Computed values

With an estimate of Ce³⁺'s light (r²SCAN+U ΔSCF and a learned potential's force constants, scaled to measurement), we obtain for Sr2Hf7O16 [R-3] an estimated E$_{em}$ (Ce³⁺, 5d→4f) of 3.10 eV.
With an estimate of Ce³⁺'s light (r²SCAN+U ΔSCF and a learned potential's force constants, scaled to measurement), we obtain for BaCaCl$_4$ [P2/c, no. 13] an estimated E$_{em}$ (Ce³⁺, 5d→4f) of 3.58 eV.
Calculations on BaSrSiS$_4$ [P2$_1$/m, no. 11] with an estimate of Ce³⁺'s light (PBEsol ΔSCF and a learned potential's force constants, scaled to measurement) yield an estimated E$_{em}$ (Ce³⁺, 5d→4f) of 2.62 eV.
With an estimate of Ce³⁺'s light (r²SCAN+U ΔSCF and a learned potential's force constants, scaled to measurement), we obtain for BaSi2O5 [Pnma] an estimated E$_{em}$ (Ce³⁺, 5d→4f) of 3.89 eV.